DFT results

Calculations on Ti3W3Ir2 [Pmm2] (-1.2% biaxial strain in the (001) plane) with DFT (r2SCAN) yield a mean atomic volume of 15 Å3/atom.
With DFT (PBE), we obtain for nickel a mean atomic volume of 11 Å3/atom. When it is measured, the volume is 10.94 Å³/atom (293 K, diffraction).
With DFT (r2SCAN), we obtain for B2AlSb3 [Imm2] a mean atomic volume of 22 Å3/atom.
With PET-OMAD-S (machine-learned potential), we obtain for NaAg4Sb2 [R-3m] a mean atomic volume of 22 Å3/atom.
With PET-MAD-S 1.6 (machine-learned potential), we obtain for Zn6S5Se [P3m1] a mean atomic volume of 20 Å3/atom.
With DFT (PBEsol), we obtain for PdMnSbBi [P3m1] (-0.75% biaxial strain in the (0001) plane) a mean atomic volume of 21 Å3/atom.
With DFT (PBEsol), we obtain for BiNbSe4 [Cmmm] a mean atomic volume of 27 Å3/atom.
Calculations on Pt2Ni2SiGe3 [Pm] with PET-OMat-S (machine-learned potential) yield a mean atomic volume of 15 Å3/atom.
Calculations on lead tetrafluoride [I4/mmm] with PET-OMat-S+D3(BJ) (machine-learned potential) yield a mean atomic volume of 15 Å3/atom. Experiment gives it a volume of 14.48 Å³/atom (diffraction).
Calculations on Pt5Rh3 [I4/mmm] (+1% biaxial strain in the (001) plane) with DFT (PBEsol) yield a mean atomic volume of 15 Å3/atom.
With rev-vdW-DF2, we obtain for TaWSe2Te2 [P-6m2] (at 4 GPa) a mean atomic volume of 22 Å3/atom.
Calculations on delta′-dititanium nitride (-1% biaxial strain in the (100) plane) with PET-OMat-S (machine-learned potential) yield a mean atomic volume of 13 Å3/atom. In experiments on unstrained Ti2N (I41/amd), the volume is 12.58 Å³/atom (diffraction).
Calculations on Al3Au [Pm-3m] with DFT (PBEsol) yield a mean atomic volume of 16 Å3/atom.
With DFT (PBEsol), we obtain for Sr2TiN2Br2 [I4/mmm] a mean atomic volume of 20 Å3/atom.
Calculations on NaLiMg2F6 [Amm2] (-1% biaxial strain in the (100) plane) with PET-OMat-S (machine-learned potential) yield a mean atomic volume of 11 Å3/atom.
With DFT (PBEsol), we obtain for In4Ga3Sb7 [R3m] (R3m order with 43% unlike pairs) a mean atomic volume of 32 Å3/atom.
Calculations on InGa4AlN6 [Cm] with DFT (LDA) yield a mean atomic volume of 12 Å3/atom.
With RPBE, we obtain for zinc-blende SnC [F-43m] a mean atomic volume of 17 Å3/atom.
Calculations on CaTe [Pm-3m] with DFT (PBEsol) yield a mean atomic volume of 29 Å3/atom. As measured, CaTe (Fm-3m) has a volume of 31.93 Å³/atom (diffraction).
With DFT (LDA), we obtain for Pb2ZrSnO6 [I4mm] (+0.5% biaxial strain in the (001) plane) a mean atomic volume of 14 Å3/atom.
With DFT (PBE), we obtain for Na4I3Cl [Pm-3m] a mean atomic volume of 32 Å3/atom.
Calculations on IrCuAl2 [P4mm] with BLYP yield a mean atomic volume of 15 Å3/atom.
With PET-OMat-S (machine-learned potential), we obtain for MoSiC2 [P-4m2] (+1% biaxial strain in the (001) plane) a mean atomic volume of 12 Å3/atom.
With MACE-MPA-0 (machine-learned potential), we obtain for BaZnSe2 [R-3m] (at 6 GPa) a mean atomic volume of 25 Å3/atom.